[revPBE+D3] Cr₂O₃ (chromia) in R3̄c: bulk elastic modulus = 210 GPa [measured: bulk modulus = 231 GPa (eskolaite, isothermal, high-pressure XRD)]
[revPBE] zinc-blende AlAs in F-43m: low-frequency dielectric constant = 11.5 [measured: static permittivity = 10.06 (300 K, derived from the measured refractive index)]
[GGA-PBE] HfRh in Pm-3m: Rh spin moment = 0.00 μ_B
[B3LYP] trigonal lithium niobate: elastic constant C33 = 234 GPa, elastic constant C44 = 52.7 GPa, elastic constant C66 = 67.6 GPa [measured: C33 = 251.7 GPa (trigonal, single crystal, 293 K, ultrasonic), C44 = 60 GPa (single crystal), C66 = 71.67 GPa (single crystal, constant electric field, Brillouin scattering)]
[B3LYP] half-Heusler CoHfSb: elastic constant C33 = 272 GPa, elastic constant C44 = 73.8 GPa, elastic constant C66 = 73.8 GPa
[HSEsol] Yb₂Ti₂O₇ (ytterbium titanate) in Fd3̄m: net magnetic moment μ = 0.18 μ_B/atom
[r2SCAN+rVV10] zinc-blende InAs in F-43m: volume = 28.1 Å3/atom [measured: volume = 27.79 Å³/atom (diffraction)]
[LAK] half-Heusler LuPtBi in F-43m: longitudinal sound velocity = 3.42 km/s, transverse sound velocity = 1.85 km/s, θD = 209 K [measured: Debye temperature = 190 K (cubic half-Heusler, calorimetric, specific heat)]
[HSE06] yellow-phase cesium tin iodide, based on the r²SCAN-rVV10 crystal structure: calculated lowest direct bandgap = 2.76 eV
[PBE+D3] GdPdBi in F-43m (remark: in its own antiferromagnetic order): net magnetic moment μ = 0.00 μ_B/atom
[GGA-PBE] LaTi2Al20 in Fd-3m: unit-cell edge length a = 14.754 Å [measured: a = 14.771 Å (298 K, diffraction)]
[HSE06+D3] CsCl-type cesium iodide: volume = 45.1 Å3/atom [measured: volume = 47.62 Å³/atom (diffraction)]
[vdW-DF2] rutile MnF2 in P42/mnm (remark: without LO-TO splitting): highest optical phonon frequency at Γ = 436 cm-1 [measured: highest zone-centre phonon = 476 cm⁻¹ (polarized Raman scattering at room temperature)]
[r2SCANh] orthorhombic strontium bismuth niobate: calculated band gap = 3.57 eV [measured: band gap = 3.43 eV (powder, UV-visible absorption edge)]
[r2SCAN+D3] β-GaS in P63/mmc: bulk elastic modulus = 36 GPa [measured: bulk modulus = 37 GPa]
[rev-vdW-DF2] filled skutterudite Fe₄CeP₁₂ in Im3̄: E_form = -0.72 eV/atom
[PBE0] spinel CuRh2S4 in Fd-3m: unit-cell edge length a = 9.796 Å [measured: a = 9.88 Å (cuprorhodisite)]
[r2SCANh] InBiBa₂Se₅ in Cmc2₁: unit-cell edge length a = 4.333 Å, cell length b = 19.284 Å, lattice constant c = 13.340 Å [measured: a = 4.328, b = 19.117, c = 13.181 Å (293 K, diffraction, on the paper's own axes)]
[optB88-vdW] siderite (iron carbonate) in R3̄c: Fe spin moment = 3.35 μ_B [measured: ordered moment = 5 μB (calcite type, for Fe, neutron diffraction)]
[GGA-PBEsol] sillenite Bi₁₂GeO₂₀: electronic part of the relative permittivity (εel) = 6.49
[r2SCANh] cubic ZrO2 in Fm-3m: calculated lowest direct bandgap = 5.18 eV [measured: ZrO2 (monoclinic, P21/c): smallest direct gap = 5.3 eV (electron energy loss spectroscopy)]
[r2SCAN+D3] half-Heusler SnCoTi: unit-cell edge length a = 5.902 Å [measured: a = 6.009 Å (diffraction)]
[PBE+D3] BaGd2ZnO5 in Pnma: unit-cell edge length a = 12.457 Å, cell length b = 5.762 Å, lattice constant c = 7.147 Å [measured: a = 7.157, b = 12.494, c = 5.774 Å (orthorhombic green phase (BaY2CuO5 type), (Pbnm setting, x-ray powder Rietveld refinement, on the paper's own axes)]
[RPBE] corundum-type vanadium sesquioxide: bulk elastic modulus = 191 GPa [measured: bulk modulus = 168.3 GPa (α-Al2O3 type (trigonal), single crystal, 273 K, adiabatic, Hill average, ultrasonic pulse)]